Simulation summary

Cr6N (space group P-31m, #162), at the lattice parameters of Cr6O by GGA-PBEsol → D(E) averaged from about 0.2 eV below to about 0.2 eV above E_F 1.131 states/eV per atom
HfTi2SiO8 (space group Cmm2, #35), under an applied pressure of 6 GPa by HSE → calculated bandgap energy 3.44 eV
KBiF4 (space group P4/mmm, #123) by GGA-PBEsol → atomic volume 16.3 Å³/atom
RbCs4F5 (space group C2/m, #12) by PET-MAD-S 1.6 (machine-learned potential) → enthalpy of formation -2.88 eV/atom
MnCo5Pd2 (space group I4/mmm) by PBEsol+DMFT → largest persistent d-electron local moment in the paramagnet 3.679 μ_B, largest instantaneous d-shell magnetic moment 3.807 μ_B
Ti4Fe (space group I4/m), at 6 GPa by HSE (remark: without LO-TO splitting) → top zone-centre optical mode 323 1/cm
CaPt6B2 (space group P6/mmm, #191) by GGA-PBEsol → C33 433.6 GPa, C44 13.02 GPa, Poisson's ratio (Voigt–Reuss–Hill average) 0.392
marcasite FeS2, under an applied pressure of 2 GPa by PET-OMAD-S (machine-learned potential) → G_VRH 128.4 GPa, Hill-averaged Young's modulus 307.8 GPa, Poisson's ratio (Voigt–Reuss–Hill average) 0.198, polycrystalline longitudinal sound velocity 8.125 km/s, polycrystalline transverse sound velocity 4.984 km/s, Debye temperature from elastic constants 699.4 K [experiment: FeS2 (phase not stated) at ambient pressure: Debye temperature 630 K (calorimetric, fit at T near theta/2); FeS2 (pyrite, Pa-3) at ambient pressure: shear modulus 132.5 GPa, Young's modulus 299.9 GPa, Poisson's ratio 0.16, longitudinal speed of sound 7.9 km/s, transverse speed of sound 5.45 km/s]
PdSn (space group P63/mmc) by LAK → D(E) averaged from about 0.2 eV below to about 0.2 eV above E_F 0.525 states/eV per atom, Fermi-surface average of v_F 7.718 10⁵ m/s
Ru7Al2 (space group P-3m1), on the lattice of Fe7Al2 by HSE → D(E) averaged from about 0.2 eV below to about 0.2 eV above E_F 0.375 states/eV per atom, spin polarization around the Fermi energy 16.15 %, maximum site-projected spin moment 1.957 μ_B
h-MgO (space group P63/mmc, #194), biaxial ε_∥ = -1.5%, (11-20) plane by MACE-MPA-0 (machine-learned potential) → atomic volume 11.1 Å³/atom [experiment: unstrained MgO (Fm-3m): volume 9.28 Å³/atom (77 K, diffraction)]
Au6As2O6SeS (space group R3, #146) by HSE → atomic volume 19.8 Å³/atom
GaAl2BAs4 (space group R3m, #160) by HSE12 → atomic volume 20.5 Å³/atom
CaBa3 (space group Fm-3m, #225) by PET-OMAD-S (machine-learned potential) → polycrystalline longitudinal sound velocity 2.150 km/s, polycrystalline transverse sound velocity 1.201 km/s, Debye temperature from elastic constants 106.1 K
In2Ga2AlAs2Sb3 (space group Cm, #8) by HSE → effective mass of electrons 0.05 mₑ
BaSi2 (space group P4332, #212), +0.5% [001] uniaxial strain by GW (G₀W₀@r²SCAN) (remark: doubtful) → calculated minimum direct band gap 0.335 eV [experiment: BaSi2 (Pnma): smallest direct gap 1.39 eV (film, 500 nm, 295 K, direct absorption edge from photocurrent spectrum)]